DFT results

formula	space group	system	theory	remark	result	measured
Sc5Si3	P6_3/mcm	-	PBEsol	-	lattice constant a 7.831 Å; unit cell dimension c 5.754 Å	a = 7.861, c = 5.812 Å (cell quoted from ICSD entry 23932)
Mo2STe3	P3m1	neutral Te vacancy (site 3 of 3), 24-atom cell, from the pure elements	r²SCAN+rVV10	doubtful: it includes the strain energy of another functional's geometry	formation enthalpy 2.46 eV	-
Pt3S2Se8Ta2	P-1	Bi replacing Ta, 1 in 4	r²SCAN+rVV10	-	N(E) within ~0.4 eV of EF 0.188 states/eV per atom	-
MgNiO2	Pmmm	-	PBEsol	-	largest local spin magnetic moment μ_spin 1.288 μ_B	-
B2Mg2Rh5V	P4/mbm	neutral Mg vacancy, 40-atom cell, from the pure elements	r2SCAN	-	formation enthalpy 2.88 eV	-
GaPt2Ti3	P4/mmm	neutral Ga-on-Pt antisite, 24-atom cell, from the pure elements	HSE06	doubtful: it includes the strain energy of another functional's geometry	formation enthalpy 0.86 eV	-
Ag5HfMg4	P4/mmm	(101)-oriented surface, 9.4 Å film	r2SCAN	-	E_surf 1.24 J/m²	-
B1 SeY	-	Te replacing Se, 1 in 27	HISS	-	N(E) within ~0.4 eV of EF 0.386 states/eV per atom	-
GdMg3	Fm-3m	-	PBEsol	not the ground state	enthalpy of formation -0.09 eV atom⁻¹	-
CoLaSb2	P4/nmm	(101)-oriented surface, 4.0 Å film	PBEsol	-	N(E) within ~0.2 eV of EF 0.540 states/eV per atom; largest local spin magnetic moment μ_spin 0.000 μ_B	-
S4Se4TaW3	Cm	As replacing Se (site 4 of 4), 1 in 8	SCAN+rVV10	doubtful: it includes the strain energy of another functional's geometry	energy of substitution 1.74 eV	-
B2CoN2NiY2	P-4m2	neutral Co-on-Ni antisite, 32-atom cell	PBEsol	-	mean outward relaxation of the nearest neighbours around the defect -0.038 Å; maximum change in position of a host atom 0.039 Å	-
InGa7P8	Amm2	neutral Ga vacancy (site 2 of 4), 32-atom cell	HSE06	-	computed width of the largest electronic gap close to EF 1.687 eV; computed energy of the lowest unoccupied state relative to the highest occupied state 0.000 eV	-
CuInSe3Sr	P2_1/m	(010)-oriented surface, 8.1 Å film	HSE06	-	computed minimum direct band gap 2.259 eV	-
Al4CoFe2	I4/mmm	-	r²SCAN+rVV10	doubtful: the average over energy may be far from the value at the Fermi level itself, and can even change the other way	N(E) within ~0.4 eV of EF 0.696 states/eV per atom	-
CaNiO3	I4/mcm	-	vdW-DF2	doubtful: it includes the strain energy of another functional's geometry	enthalpy of formation -1.89 eV atom⁻¹	-
S2Zr5	C2/c	(001)-oriented surface, 9.6 Å film	r²SCAN+SOC	-	N(E) within ~0.2 eV of EF 0.873 states/eV per atom	-
BiNaRbTl	-	slab model of the (11-20) surface, about 11 Å thick (on the ordered crystal's own axes)	PBEsol	-	ionization energy 2.99 eV	-
Al4As3In2Sb3	Cm	Ga replacing Al (site 1 of 4), 12.5% Ga	HISS	-	computed width of the largest electronic gap close to EF 1.375 eV; computed energy of the lowest unoccupied state relative to the highest occupied state 1.375 eV	-
Au2MoPd2	P-3m1	-	PET-OMat-S (machine-learned potential)	without LO-TO splitting	top zone-centre optical mode 218 cm^-1	-
S2Ta	R-3m	Sc replacing Ta, 8.33% Sc	vdW-DF3-opt1	doubtful: the cells may differ in a second way, such as a distortion that only some of them made, so their differences needn't come from the stated change	N(E) within ~0.4 eV of EF 0.344 states/eV per atom	-
IrKS2	R3m	-	SevenNet-l3i5 (machine-learned potential)	-	isotropic shear modulus μ (Hill approximation) 25.36 GPa; Hill-averaged Young's modulus 67.14 GPa; c11 112.7 GPa; c12 58.35 GPa; c13 33.36 GPa; c33 101.7 GPa	-
Ir2PdSi2	P4/mbm	neutral Ir vacancy, 40-atom cell	rev-vdW-DF2	-	N(E) within ~0.4 eV of EF 0.355 states/eV per atom	-
Au2BaGaSi	P4/nmm	neutral Ba vacancy, 30-atom cell, from the pure elements	r2SCAN	-	formation enthalpy 3.64 eV	-
MoRh5V4	P4/mmm	-	HSE06	-	bulk modulus B 275 GPa	-
Mo2VSe6	Cm	sheet, 2 layers	BEEF-vdW	-	workfunction 5.60 eV	-
Mo4Ta4W3	C2/m	neutral Ta-on-Mo antisite (next to 3 Mo, 2 Ta and 3 W), 44-atom cell	SG4	-	N(E) within ~0.4 eV of EF 0.572 states/eV per atom	-
InPdU	P31m	neutral In-on-Pd antisite (next to 6 In and 3 U), 27-atom cell, from the pure elements	PET-OMat-S (machine-learned potential)	-	formation enthalpy 1.85 eV	-
Cl6Na2Pd	-	neutral Na vacancy in a sheet, 36-atom cell, from the pure elements	HSE06	doubtful: it includes the strain energy of another functional's geometry	formation enthalpy 5.65 eV	-
CoHfSi	Pnma	(010)-oriented surface, 7.6 Å film	LDA	doubtful: it includes the strain energy of another functional's geometry	E_surf 2.91 J/m²	-
Ti4TaC4	I4/m	neutral C interstitial, 36-atom cell, from the pure elements	PBEsol	-	formation enthalpy -2.28 eV	-
Ni3Ti4	R-3	W replacing Ti (site 1 of 3), 1 in 16	r2SCAN	-	lattice constant a 11.33 Å; unit cell dimension c 5.197 Å; ⟨dNN⟩ (dopant site, 14-fold coordination) 2.796 Å; relative change in mean atomic volume 0.029 %	-